With RPBE, we obtain for a rhodium diselenide(101) slab in Pnma, no. 62 (remark: on (101), C next to Rh, H to Se) an energy of CH4's fragments side by side in RPBE of 1.47 eV.
With r2SCAN, we obtain for a gallium niobate(60-1) slab in C2/m, no. 12 a surface energy of 0.97 J/m².
With r2SCAN, we obtain for Zn4Ir in I4/m, no. 87 a shear modulus of 51 GPa and a Young's modulus of 136 GPa.
With r2SCANh, we obtain for scheelite strontium tungstate a magnetic moment of 0.00 μB per atom.
Calculations on ordered Hf0.5Ti0.5O2 in Cmmm, no. 65 with HSE06 yield a computed least direct gap of 3.95 eV, a density of 7.04 g/cm³ and an energy above competing phases of 68 meV/atom. In experiments on Hf0.5Ti0.5O2 (Pbcn), the density is 7.21 g/cm³.
Calculations on a Zn2PtGd(010) slab in Cmcm, no. 63 with r2SCAN yield a work function of 2.91 eV.
Calculations on Sc16ZrGe15O56 in R-3m with r2SCAN yield a magnetic moment of 0.00 μB per atom.
With rev-vdW-DF2, we obtain for 1T-chromium ditelluride (remark: the magnetic order is undecided) a largest atomic moment of 2.66 μB, a magnetisation of 0.37 T, a size of the spin polarisation at Fermi level of 47 % and a lead of parallel spins over the best other order of 4 meV per magnetic atom. Experiment gives it a saturation moment per atom of 0.5667 μB.